DFT results

A neutral Li interstitial in LaTaO4 (C2/c) (24-atom cell) was studied in HSE03, where its calculated widest band gap in the vicinity of the Fermi level equals 4.560 eV, its calculated HOMO-LUMO gap equals 0.167 eV, its total spin magnetic moment of the cell equals 0.997 Bohr magnetons and its max. atomic spin moment ms equals 0.413 Bohr magnetons.

F substituting for O (next to 4 Mg and 2 Zn) in Mg5ZnO6 (C2/m) (1 in 12) was studied in PBE0, where its calculated widest band gap in the vicinity of the Fermi level equals 4.185 eV and its calculated HOMO-LUMO gap equals 0.000 eV.

The point defect Nb_Ta (site 1 of 2) in monoclinic LaLuTa2O8 (C2, monoclinic) (substituted fraction x = 1/4) was studied in HSE06@PBE, where its calculated widest band gap in the vicinity of the Fermi level equals 5.691 eV and its calculated HOMO-LUMO gap equals 5.691 eV.

Within HSE06 hybrid DFT, trigonal Mo4S3Se5 (P3m1, trigonal) is found to have a calculated widest band gap in the vicinity of the Fermi level of 0.822 eV and a calculated HOMO-LUMO gap of 0.822 eV.

Within GGA-PBEsol, a sheet of SnSb2S2Te2 (under -0.5% of biaxial strain in its plane) is found to have a calculated widest band gap in the vicinity of the Fermi level of 0.423 eV and a calculated HOMO-LUMO gap of 0.423 eV.

Within B3LYP, C substituting for N (site 1 of 4) in Sc5InN6 (Cmmm) (1 in 12) is found to have a calculated widest band gap in the vicinity of the Fermi level of 0.559 eV and a calculated HOMO-LUMO gap of 0.000 eV.

The neutral point defect v_O (next to 3 Ga) in hexagonal In2GaAlO6 (P-6m2, hexagonal) (supercell size: 30 atoms) was studied in PBE+D3(BJ), where its calculated widest band gap in the vicinity of the Fermi level equals 1.701 eV and its calculated HOMO-LUMO gap equals 1.701 eV.

tetragonal WMoO6 (P4cc, tetragonal) was studied in B3LYP, where its calculated widest band gap in the vicinity of the Fermi level equals 2.272 eV and its calculated HOMO-LUMO gap equals 2.272 eV.

SnO (Pmn21) was studied in PBEsol0, where its calculated widest band gap in the vicinity of the Fermi level equals 2.665 eV and its calculated HOMO-LUMO gap equals 2.665 eV. Measurements on SnO (P4/nmm) find a band gap of 0.7 eV.

Within HSE06@PBE, Cd substituting for Zn in ZnTe (F-43m) (1 in 16) is found to have a calculated widest band gap in the vicinity of the Fermi level of 2.156 eV and a calculated HOMO-LUMO gap of 2.156 eV. Experimentally, undoped ZnTe (F-43m) has a band gap of 2.39 eV (2 K).

Within GGA-PBEsol, α-trisilicon tetranitride is found to have a calculated widest band gap in the vicinity of the Fermi level of 4.541 eV and a calculated HOMO-LUMO gap of 4.541 eV. In experiments on it, the optical gap is 5.6 eV (powder, diffuse reflectance edge).

Within SCAN, the point defect S_N (next to 2 Ge and 1 Si) in monoclinic GeSiN2O (P2_1, monoclinic) (25% S-doped) is found to have a calculated widest band gap in the vicinity of the Fermi level of 1.851 eV and a calculated HOMO-LUMO gap of 0.000 eV.

Within HSE06@PBE, the neutral point defect v_Se (site 2 of 2) in trigonal Zn3S2Se (P3m1, trigonal) (supercell size: 36 atoms) is found to have a calculated widest band gap in the vicinity of the Fermi level of 2.489 eV and a calculated HOMO-LUMO gap of 2.489 eV.

The point defect Br_S (next to 1 Cd and 3 Zn) in trigonal CdZnS2 (P3m1, trigonal) (substituted fraction x = 1/18) was studied in GGA-PBEsol, where its calculated widest band gap in the vicinity of the Fermi level equals 1.259 eV and its calculated HOMO-LUMO gap equals 0.000 eV.

The neutral point defect H_i in rock-salt sodium fluoride (supercell size: 32 atoms) was studied in HSE06@PBE (remark: doubtful), where its calculated widest band gap in the vicinity of the Fermi level equals 4.211 eV. When undoped NaF (Fm-3m) is measured, the band gap is 11.9 eV.

Within GGA-PBEsol, the point defect Ca_K in ilmenite-type potassium metaantimonate (substituted fraction x = 1/8) is found to have a calculated widest band gap in the vicinity of the Fermi level of 2.603 eV and a calculated HOMO-LUMO gap of 0.000 eV.